Calculated properties

When TiSrO3 (space group Pm-3m, cubic) (on the lattice of SrHfO3) is calculated with WC, the calculated VBM–CBM gap is 1.55 eV. Experimentally, unstrained TiSrO3 (cubic perovskite, Pm-3m) has a band gap of 3.25 eV. We ran mBJ on LiTaO3 (space group R-3c) and found that its calculated VBM–CBM gap is 4.60 eV. In experiments on LiTaO3 (R3c), the band gap is 4.71 eV (UV absorption edge).